Calculated properties

r2SCAN+rVV10 run on Fe2AsI in P-6m2, on the lattice of Fe2AsBr finished: magnetic moment per atom = 1.01 Bohr magnetons per atom
DFT-PBE run on orthorhombic Pt3Ni3Al2 in Pmmm, No. 47, +2.4% biaxial strain in the (001) plane, other dimensions held finished: magnetic moment per atom = 0.18 Bohr magnetons per atom
DFT (LDA) run on tetragonal Cs2CuCl4 in I4/mmm, No. 139 finished: magnetic moment per atom = 0.00 Bohr magnetons per atom; vs measured: saturation moment per atom 0.1557 μB (tetragonal layered, in the basal plane, 2 K, SQUID magnetization)
PBE+D3(BJ) run on hexagonal VMoS2Se2 in P-6m2, No. 187, at 4.5 GPa finished: magnetic moment per atom = 0.13 Bohr magnetons per atom
DFT-PBEsol run on rock-salt ErP (remark: not the ground state) finished: magnetic moment per atom = 1.40 Bohr magnetons per atom
DFT-PBE run on trigonal TaNb2TiCo8 in P3m1, No. 156 finished: magnetic moment per atom = 0.34 Bohr magnetons per atom
DFT-HSE06 run on orthorhombic KLaCrO3 in Imm2, No. 44, on the lattice of KYCrO3 finished: magnetic moment per atom = 0.67 Bohr magnetons per atom
DFT-PBE run on cubic Cr4Pt2B in Fd-3m, No. 227 finished: magnetic moment per atom = 0.31 Bohr magnetons per atom
DFT (LDA) run on cubic MoCo2Al in Fm-3m, No. 225, +3% uniaxial strain along [001] finished: magnetic moment per atom = 0.40 Bohr magnetons per atom
DFT-r2SCAN run on Ti2CrN3 in C2/m finished: magnetic moment per atom = 0.24 Bohr magnetons per atom
DFT (LDA) run on tetragonal CoNi2Al3 in P4/mmm, No. 123, -1% biaxial strain in the (001) plane finished: magnetic moment per atom = 0.00 Bohr magnetons per atom
DFT-r2SCAN run on rhombohedral YTiO3 in R3c, No. 161 finished: magnetic moment per atom = 0.20 Bohr magnetons per atom; vs measured: YTiO3 (orthorhombic GdFeO3-type perovskite, Pnma): saturation moment per atom 0.16 μB (single crystal, magnetometry)